First-principles data

rock-salt PbTe [Fm$\bar{3}$m, cubic], under uniaxial strain of +2.4% in the [001] direction, other dimensions fixed by GLLB-SC → calculated electronic band gap 1.39 eV [measured: unstrained PbTe (rock salt, Fm-3m): band gap = 0.31 eV (300 K)]
monoclinic Ca$_{5}$CdO$_{6}$ [Cm, monoclinic] by PBE → harmonic mean of the directional hole effective masses 2.097 m_0
orthorhombic Ba$_{2}$SrTi$_{3}$O$_{9}$ [Amm2, orthorhombic] by r2SCAN → longest Sr bond length in the first coordination shell 2.957 angstrom
orthorhombic CuZn$_{7}$O$_{8}$ [Amm2, orthorhombic] by PBEsol → atomic volume 11.7 A^3/atom
TaSi [Cmmm] by PET-OMAD-S (machine-learned potential) → bulk modulus 189 GPa
orthorhombic Ti$_{3}$MoSi$_{8}$ [C222, orthorhombic], (001) in-plane biaxial strain of +1% by CHGNet 0.3.0 (machine-learned potential) → atomic volume 14.1 A^3/atom
rhombohedral Cd$_{4}$ZnSe$_{4}$Te [R3m, rhombohedral] by MACE-MPA-0+D3(BJ) (machine-learned potential) → bulk modulus 45 GPa
HgB2CGe [Pmn21] by PBE → calculated electronic band gap 0.00 eV
MnFePd3Ni3 [Amm2] by PET-OMat-S (machine-learned potential) → atomic volume 13.1 A^3/atom
rhombohedral ordered Sc$_{0.5}$Al$_{0.5}$N [R$\bar{3}$m, rhombohedral] by PBE → harmonic mean of the directional hole effective masses 0.483 m_0
InGaSSe, two-dimensional structure, in-plane uniaxial ε = +2.4%, ⊥ shortest lattice translation by HSE06@PBE → calculated electronic band gap 2.01 eV
La2HfGeO7 [Cm], at 5 GPa by HSE06@PBE → calculated electronic band gap 4.46 eV
monoclinic ordered Al$_{0.5}$In$_{0.5}$N [Cm, monoclinic] by PBEsol (remark: doubtful) → ε$_{s}$ 10.9
GaAlP2 [P-4m2], +1% biaxial strain in the (001) plane by TASK → harmonic mean of the directional hole effective masses 0.312 m_0
hexagonal Zr$_{3}$Al$_{3}$C$_{5}$ [P6$_{3}$/mmc, hexagonal], (0001) in-plane biaxial strain of +1% by r2SCAN → average DOS within approximately ±0.4 eV of the Fermi level 0.088 states/eV per atom, elastic strain energy 3.748 meV/atom, mean in-plane stress (negative in compression) 4.821 GPa
SiO2 [C2] by non-SCC DFTB (tight binding) → atomic volume 16.2 A^3/atom [measured: SiO2 (P3221): volume = 13.03 Å³/atom (diffraction)]